Simulation summary

[HSE06] FrLiMgI4 (P4/nbm): calculated VBM–CBM gap = 4.8 eV
[r2SCAN+U] Li3Fe2SnO6 (P-1, #2): volume per atom = 10 Å3/atom
[r2SCAN+D4] GaOBr (Pca21, #29): ΔHf = -1.6 eV per atom
[r2SCAN] MgCuIn (Pnma, #62): crystallographic density Dx = 6.08 g/cm^3, energy relative to competing phases = 25 meV atom⁻¹, E_coh = 2.77 eV per atom, Fermi-level density of states = 0.31 per eV per atom
[r2SCAN] Pb2MnO4 (P42/mbc): magnetic moment per atom = 0.0 Bohr magnetons per atom
[PBE] Ca2ZrP2Cl2 (R-3m, #166): magnetic moment per atom = 0.0 Bohr magnetons per atom
[r2SCAN] Be16Al2Si2C11 (P-3m1, #164): crystallographic density Dx = 2.66 g/cm^3, E_coh = 5.46 eV per atom
[r2SCAN+U] M'-type LuTaO4: crystallographic density Dx = 9.77 g/cm^3; vs experiment: LuTaO4 (phase not stated): density 9.75 g/cm³
[r2SCAN+U fit to orders, Monte Carlo] FeO (C2/c), transition: Néel: Néel point from a spin-model fit to magnetic orders = 280 K; vs experiment: FeO (fcc Fe sublattice, Fm-3m): Néel temperature 198 K
[r2SCAN] wurtz-stannite Cu2ZnGeSe4: volume per atom = 22 Å3/atom; vs experiment: Cu2ZnGeSe4 (I-42m): volume 21.73 Å³/atom (diffraction)
[r2SCAN] Ta2RuPtSn2 (P-4m2, #115): bulk modulus B0 = 183 GPa
[r2SCAN+rVV10] Si16Sb8As30Te9 (P-3, #147): bulk modulus B0 = 32 GPa
[PBE] cubic Sb2O3: calculated VBM–CBM gap = 3.5 eV; vs experiment: band gap 4.2 eV (senarmontite)
[r2SCAN] Th13Co8Au6Pb13 (R3) (remark: the magnetic order is undecided): largest atom-resolved magnetic moment = 1.93 μ_B, saturation magnetic polarisation Js = 0.00 T, energy of the lowest non-ferromagnetic order relative to the ferromagnetic state = -1 meV per magnetic atom
[r2SCAN] Co2Ga5Ge (C2/m, #12): εd of occupied Co states = -2.54 eV
[PBEsol] Sc8ZrTe (Cmc21, #36): magnetic moment per atom = 0.0 Bohr magnetons per atom
[PBE0] SrTiF6 (R-3m, #166): magnetic moment per atom = 0.0 Bohr magnetons per atom
[r2SCAN] CdMn2Te4 (Fd-3m, #227): ΔHf = -0.5 eV per atom
[G0W0@HSE06] Rb2O2 (Immm): lowest direct HSE06+G0W0 bandgap = 5.19 eV, excess of the smallest direct quasiparticle bandgap over the fundamental one in one-shot GW from HSE06 = 0.09 eV
[r2SCAN] antifluorite K2O (Fm-3m): volume per atom = 21 Å3/atom; vs experiment: volume 22.22 Å³/atom (diffraction)
[PBE] Co6Fe3S8 (R-3m, #166): ΔHf = -0.5 eV per atom
[r2SCAN+rVV10] CsK5Te3 (P3m1, #156): ΔHf = -1.2 eV per atom
[r2SCAN+rVV10] MgNi2Bi4 (Cmcm, #63): ΔHf = -0.1 eV per atom
[r2SCAN] NaMn2HO2 (Cmc21, #36): maximum altermagnetic splitting ΔE_max = 0.26 eV, mean altermagnetic spin-splitting energy ⟨ΔE⟩ = 0.038 eV, stabilization energy of the best altermagnetic state over the best non-altermagnetic state = 3.0 meV per magnetic atom